First-principles data

tetragonal In9SnBi2 intermetallic [P4/mmm], -1% biaxial strain in the (001) plane | r2SCAN | calculated band gap: 0.00 eV
Nb3PbO6 [P6322] | r2SCAN | calculated band gap: 0.00 eV
orthorhombic silver titanium sulfide (Ag2TiS3) [Cmc21], on the lattice of Ag2GeS3 | SCAN | calculated band gap: 0.83 eV
Mg2MnCl6 [C2/m], no spin | LDA | calculated band gap: 0.00 eV
MAX-phase CGaMo2, +2.25% shear strain between [1-100] and [11-20] | PBEsol | calculated band gap: 0.00 eV [lab value: unstrained CGaMo2 (P63/mmc): band gap = 0 eV (a metal, no gap)]
CaIn2 [P63/mmc], +4.5% biaxial strain in the (11-20) plane | PBEsol | calculated band gap: 0.00 eV
trigonal germanium phosphide [P-3m1] | BEEF-vdW (remark: doubtful: it relaxed to a cell whose proportions differ from the given one's by over 8%) | calculated band gap: 0.43 eV [lab value: GeP (C2/m): band gap = 0.9 eV]
monoclinic I4KSb [C2/m], +0.75% biaxial strain in the (100) plane | evGW0@r²SCAN | calculated band gap: 2.81 eV
rhombohedral lanthanum yttrium hafnium oxide (LaY3Hf4O14) [R-3m] | TPSSh | calculated band gap: 4.63 eV
orthorhombic Au2GeSe3 [Cmc21] | HSE06 | calculated band gap: 1.37 eV
LaPdPb [P-6m2] | AM05 | calculated band gap: 0.00 eV
CsY2TlTe4 [P-6m2], -1.2% biaxial strain in the (0001) plane | HSE12 | calculated band gap: 1.88 eV